Simulation summary

Formula; Symmetry; Case; Functional; Remark; Result; lab value
Mn3PtO; P-4m2; -0.8% uniaxial strain along [110]; DFT (PBEsol); -; net spin moment 0.01 μB per atom; -
monoclinic SnGeSb4Te8; Cm, #8; -1% uniaxial strain along [001]; DFT (PBE); -; cell volume per atom 34.3 Å3/atom; -
rhombohedral MgNiO2; R-3m, #166; +1.2% biaxial strain in the (0001) plane; DFT (PBEsol); -; lattice strain perpendicular to the (0001) planes -0.963 %; -
SbVS4; P-6m2; -; PET-OMat-S (machine-learned potential); doubtful: it includes the strain energy of another functional's geometry; ΔHf -0.27 eV atom⁻¹; -
tetragonal Ba3NiP2O; P4/mmm, #123; -; DFT (PBE); -; "near-Fermi-level density of states (DOS, window half-width ≈ 0.2 eV) 0.682 states/eV per atom; spin polarization near EF -19.75 %; max. atomic spin moment ms 0.450 μB"; -
marcasite-type RuAs2; Pnnm; +3% biaxial strain in the (001) plane, other dimensions held; HSE06@PBE; -; computed energy band gap 0.98 eV; unstrained RuAs2 (Pnnm): optical gap = 0.8 eV (300 K, direct, approximate)
hexagonal PbMgSe2; P-6m2, #187; -; DFT-LDA; -; ΔHf -0.62 eV atom⁻¹; -
trigonal Sn2Si; P3m1, #156; -; DFT-LDA; -; cell volume per atom 28.6 Å3/atom; -
tetragonal ordered Ti0.5Hf0.5C; P4/mmm, #123; -; MACE-MPA-0 (machine-learned potential); -; ΔHf -0.89 eV atom⁻¹; -
tetragonal Pb2TiFeO6; P4/mmm, #123; -; DFT (PBEsol); -; "near-Fermi-level density of states (DOS, window half-width ≈ 0.2 eV) 0.177 states/eV per atom; spin polarization near EF -52.29 %; Hill-averaged shear modulus GH 90.85 GPa; VRH-averaged elastic modulus E 231.8 GPa; elastic stiffness c11 266.4 GPa; elastic stiffness c12 117.2 GPa"; -
TiMoN2; P3m1; -; r2SCAN meta-GGA; -; "near-Fermi-level density of states (DOS, window half-width ≈ 0.2 eV) 0.397 states/eV per atom; mean Fermi velocity ⟨vF⟩ 2.543 10⁵ m/s"; -
rhombohedral ordered Sc0.625Al0.375N; R-3m, #166; -; r2SCAN meta-GGA; -; "length of lattice vector a 3.079 Å; c-axis lattice parameter 59.97 Å; theoretical density 4.228 g/cm^3; ⟨dNN⟩ 2.153 Å; shortest Sc–X distance (X in the first shell) 2.216 Å; longest Sc–neighbour distance in the first coordination sphere 2.217 Å"; -
PtSe2; -; 2D sheet; PET-MAD-S 1.6 (machine-learned potential); without LO-TO splitting; maximum zone-center phonon frequency (no LO-TO splitting) 221 cm⁻¹; -
tetragonal LuBiGa2O6; P4/mmm, #123; -; DFT (PBEsol); -; ΔHf -1.94 eV atom⁻¹; -
monoclinic GeC; Cm, #8; -; DFT (PBEsol); -; "shortest Ge–X distance (X in the first shell) 1.933 Å; longest Ge–neighbour distance in the first coordination sphere 2.554 Å"; -
trigonal BeZnS2; P3m1, #156; +3% biaxial strain in the (0001) plane; DFT (PBE); -; cell volume per atom 18.1 Å3/atom; -
KI; -; 2D sheet, on the lattice of TlI; DFT (PBEsol); -; EA 1.67 eV; -
cubic TlPbI3; Pm-3m, #221; -; DFT (PBEsol); -; "Hill-averaged shear modulus GH 6.02 GPa; VRH-averaged elastic modulus E 16.26 GPa; elastic stiffness c11 46.54 GPa; elastic stiffness c12 4.04 GPa; elastic stiffness c44 1.62 GPa; VRH Poisson's ratio 0.351"; -
hexagonal ordered In0.5Ga0.5S; P-6m2, #187; -; MACE-MPA-0+D3(BJ) (machine-learned potential); -; elastic stiffness c44 6.50 GPa; -
MoP; P-6m2; -0.5% biaxial strain in the (0001) plane; DFT (PBE); -; "near-Fermi-level density of states (DOS, window half-width ≈ 0.2 eV) 0.388 states/eV per atom; mean Fermi velocity ⟨vF⟩ 6.252 10⁵ m/s; strain energy 0.836 meV per atom; mean in-plane stress σ∥ (positive = tensile) -1.900 GPa"; -
trigonal W3MoS7Se; P3m1, #156; +1% biaxial strain in the (0001) plane; GFN1-xTB (tight binding); -; computed min. direct gap 0.499 eV; -
Fe3MnPtNi; P3m1; -; MACE-MPA-0 (machine-learned potential); -; "Hill-averaged shear modulus GH 56.27 GPa; VRH-averaged elastic modulus E 151.3 GPa; elastic stiffness c11 276.3 GPa; elastic stiffness c12 101.7 GPa; elastic stiffness c13 98.44 GPa; elastic stiffness c33 308.2 GPa"; -
rutile GeO2; P42/mnm; -; DFT (PBEsol); -; static εr 13.9; static permittivity = 14.5 (single crystal, in the basal plane, infrared reflectance)
delafossite CuScO2; R-3m, #166; -; DFT (PBE); -; cell volume per atom 13.1 Å3/atom; volume = 12.75 Å³/atom (diffraction)